Formula & Space group & System & Method & Remark & Result & lab value \\
\hline
Zr3W2 & I4/mmm & - & hybrid DFT (HSE06) & - & compression modulus 111 GPa & - \\
C5H5NTe3 & P-1, #2 & - & r²SCAN+SOC & - & calculated band gap 0.50 eV & - \\
TiCrSb & Pnma & - & mBEEF & doubtful & N(E) within ~0.4 eV of EF 0.637 states/eV per atom; maximum local spin moment 3.002 μ_B & - \\
Nb15V & Cmmm & +2.25% shear strain between [001] and [100] & PET-OMat-S (machine-learned potential) & - & strain energy 0.035 meV per atom; shear stress component 0.037 GPa & - \\
silicon carbide (SiC) & P-3m1, #164 & - & GW (G₀W₀@r²SCAN) & doubtful & calculated band gap 2.21 eV & SiC (4H polytype, P63mc): band gap = 3.26 eV \\
PICl6 & P-421m, #113 & at a pressure of 8 GPa & HSE06+D3 & - & calculated band gap 3.74 eV & - \\
IrPd2 & Pnma, #62 & - & PET-OMat-S (machine-learned potential) & - & compression modulus 198 GPa & - \\
TaMoRu2Ni2Si6 & Cm, #8 & - & vdW-DF & - & N(E) within ~0.4 eV of EF 0.422 states/eV per atom & - \\
strontium indium sulfide (SrIn2S4) & I422, #97 & - & DFT-LDA & - & lowest zone-centre optic mode frequency (negative when imaginary) 51.27 cm-1 & - \\
H5NCl2 & Imm2, #44 & - & rev-vdW-DF2 & - & atomic volume 13.7 A^3/atom & - \\
Ta6AgAu & Pm-3, #200 & - & EAM (force field) & - & lowest zone-centre optic mode frequency (negative when imaginary) 68.79 cm-1 & - \\
PbZn3Te4 & R3m, #160 & - & DFT (r2SCAN) & - & atomic volume 32.4 A^3/atom & - \\
L12 triuranium silicide & - & - & MS-PBEl & - & formation energy from the elements -0.13 eV per atom & U3Si (I4/mcm): formation enthalpy = -22 kcal/mol (298 K) \\
LuZnSbO & P4/nmm, #129 & - & DFT (r2SCAN) & - & calculated minimum direct energy gap 1.003 eV & - \\
magnesium metasilicate (MgSiO3) & P21/c, #14 & ε_biax = +2% in the (100) plane & EV93 & - & me* 0.45 m_e & - \\
Rh2CoSe6 & C2/m, #12 & - & hybrid DFT (HSE06) & doubtful: it includes the strain energy of another functional's geometry & formation energy from the elements -0.48 eV per atom & - \\
Cd2Zn3Se3Te2 & Cm, #8 & - & DFT (PBEsol) & - & me* 0.07 m_e & - \\
Fe6PtPdNi2 & P4mm, #99 & ε_biax = -1.5% in the (001) plane & hybrid DFT (HSE06) & - & magnetic moment per atom 2.06 Bohr magnetons per atom & - \\
Hf3Si2N & P-3m1 & - & DFT (PBEsol) & doubtful & cell length c 9.837 angstrom & - \\
MgZnSeTe & R3m, #160 & - & PBEsol0 & - & calculated minimum direct energy gap 2.051 eV & - \\
AgZn2AlTe4 & I-42m & - & MACE-MPA-0 (machine-learned potential) & - & GH 17.00 GPa; Hill-averaged Young's modulus 44.83 GPa; c11 54.72 GPa; c12 33.87 GPa; c13 34.66 GPa; c33 54.43 GPa & - \\
Cd2STe & Pmc21, #26 & - & DFT (r2SCAN) & - & atomic volume 30.0 A^3/atom & - \\
SnSc6Te10 & R-3m, #166 & ε_biax = +1.5% in the (0001) plane & PET-OMAD-S+D3(BJ) (machine-learned potential) & - & strain energy 3.100 meV per atom; average in-plane stress (tensile positive) 1.200 GPa & - \\
Y5S7 & C2/m, #12 & - & MACE-MPA-0 (machine-learned potential) & - & atomic volume 23.0 A^3/atom & - \\